Cs2SrPbBi2 (P-4m2) / HSE12 (remark: without LO-TO splitting) / highest zone-center phonon frequency 125 cm-1
1T-MnSe2 (P-3m1) / rVV10 (remark: without LO-TO splitting) / highest zone-center phonon frequency 270 cm-1
Nb-Rh-Al compound NbRh2Al (No. 225) / LDA (remark: without LO-TO splitting) / highest zone-center phonon frequency 292 cm-1
Ga2AlP2As (P3m1) / GFN1-xTB (tight binding) (remark: without LO-TO splitting) / highest zone-center phonon frequency 400 cm-1
CuAg3Si2Se6 (No. 1) / HSE06 (remark: without LO-TO splitting) / highest zone-center phonon frequency 462 cm-1
KNa4CuO2Se (No. 123), under uniaxial strain of +3% in the [001] direction / N12 (remark: without LO-TO splitting) / highest zone-center phonon frequency 620 cm-1
Mg2Pb2SnS5 (magnesium lead tin sulfide) (No. 160), under uniaxial strain of -2.4% in the [0001] direction / PBEsol (remark: without LO-TO splitting) / highest zone-center phonon frequency 312 cm-1
InSiTe2S (No. 5) / r²SCAN+D3(BJ) (remark: without LO-TO splitting) / highest zone-center phonon frequency 530 cm-1
ilmenite-type LiNbO3, biaxially strained by +2% in the (11-20) plane, cell otherwise fixed / HSE06 (remark: without LO-TO splitting) / highest zone-center phonon frequency 802 cm-1; vs observed: unstrained LiNbO3 (R-3): highest zone-centre phonon = 738 cm⁻¹ (powder, Raman scattering)
Hf-Ru-Pt compound HfRu4Pt (No. 216) / HSE06 (remark: without LO-TO splitting) / highest zone-center phonon frequency 280 cm-1
Nb3Sb (Pm-3n), at 4 GPa / PBEsol (remark: without LO-TO splitting) / highest zone-center phonon frequency 259 cm-1; vs observed: Nb3Sb (Pm-3n) at ambient pressure: highest zone-centre phonon = 264.6 cm⁻¹ (single crystal, 33 K, Raman scattering)
GaInSe2 (gallium indium selenide) (No. 160) / vdW-DF-cx (remark: without LO-TO splitting) / highest zone-center phonon frequency 176 cm-1